Computed values

GGA-PBE predicts that AgInS2 (Cm) has an atomic volume of 51.4 Å^3/atom. In experiments on AgInS2 (R-3m), the volume is 19.76 Å³/atom (diffraction).